DFT results

Ag2Cu (space group #129); PBEsol; V/N 15 Å^3/atom
monoclinic As2Se3 (space group P21/c), +2.25% biaxial strain in the (010) plane; r²SCAN+D3(BJ); V/N 27 Å^3/atom [experiment: unstrained As2Se3 (P21/c): volume 25.62 Å³/atom (diffraction)]
TaPdAl (space group I4mm); PET-OMat-S (machine-learned potential); V/N 16 Å^3/atom
ordered Zr0.25Ti0.75S2 (space group #166), P = 6 GPa; r²SCAN+rVV10; V/N 19 Å^3/atom
CuZn2Zr (space group #216); r2SCAN; V/N 15 Å^3/atom
AgAl3CuIr (space group #10); PBEsol; V/N 17 Å^3/atom
V5Cu (space group P2/m); HSE12; V/N 13 Å^3/atom
B2ClFSe2 (space group #38); SevenNet-l3i5+D3(BJ) (machine-learned potential); V/N 25 Å^3/atom
CrB-type BNi; PET-OMat-S (machine-learned potential); V/N 8 Å^3/atom [experiment: volume 8.02 Å³/atom (diffraction)]
Ag4Ga3SiY2 (space group #38); PBEsol; V/N 19 Å^3/atom
BaCu2Rh (space group #166); MACE-MPA-0 (machine-learned potential); V/N 23 Å^3/atom
H2HfS (space group #31); MACE-MPA-0 (machine-learned potential); V/N 11 Å^3/atom
TaZr2 (space group #191); SevenNet-0 (machine-learned potential); V/N 21 Å^3/atom
CoMoRu2 (space group #123); PBEsol; V/N 13 Å^3/atom
Al2BP3 (space group #156), P = 3 GPa; PET-OMat-S (machine-learned potential); V/N 17 Å^3/atom
10H-CSi (space group #156), uniaxial strain ε = -1% along [0001]; GFN1-xTB (tight binding); V/N 11 Å^3/atom [experiment: unstrained CSi (P3m1): volume 10.34 Å³/atom (diffraction)]
BaSi2 (space group P6/mmm), +0.5% uniaxial strain along [11-20]; revTPSS; V/N 24 Å^3/atom [experiment: unstrained BaSi2 (P6/mmm): volume 26.87 Å³/atom (diffraction)]
O6SSb2 (space group #15); PBEsol (remark: doubtful: two programs disagree under PBEsol); V/N 13 Å^3/atom
CaInLaZn (space group #216); HSE06; V/N 28 Å^3/atom
M'-LuO4Ta (space group #13); PBEsol; V/N 12 Å^3/atom [experiment: volume 11.92 Å³/atom (diffraction)]
L12 Mn3Ge (space group Pm-3m), -1.2% uniaxial strain along [001]; HSE06 (remark: doubtful); V/N 17 Å^3/atom
CdCl2-type Cl2Mg; PET-MAD-S 1.6+D3(BJ) (machine-learned potential); V/N 22 Å^3/atom [experiment: volume 21.88 Å³/atom (diffraction)]
β-AlNi; EAM (force field); V/N 11 Å^3/atom [experiment: volume 11.96 Å³/atom (diffraction)]
Ag2CuGeTe4 (space group I-42m); PBEsol; V/N 28 Å^3/atom
NiAs-type CoS; r²SCAN+rVV10; V/N 12 Å^3/atom [experiment: volume 12.66 Å³/atom (diffraction)]
CsLiO2Zn (space group #119); PBEsol; V/N 15 Å^3/atom
B2 MnNi (space group #221), uniaxial strain ε = +0.8% along [110]; PET-OMat-S (machine-learned potential); V/N 12 Å^3/atom [experiment: unstrained MnNi (Pm-3m): volume 13.23 Å³/atom (diffraction)]
Be3CdSe2Te2 (space group Fmm2); PBEsol; V/N 22 Å^3/atom
ordered In0.5Al0.5BSb2 (space group #25); r2SCAN; V/N 25 Å^3/atom
CuMg2Pt (space group #123); PBEsol; V/N 15 Å^3/atom
As3In4N (space group #25); PBEsol; V/N 24 Å^3/atom
L10 MnPt; MS-PBEl; V/N 14 Å^3/atom [experiment: volume 14.66 Å³/atom (diffraction)]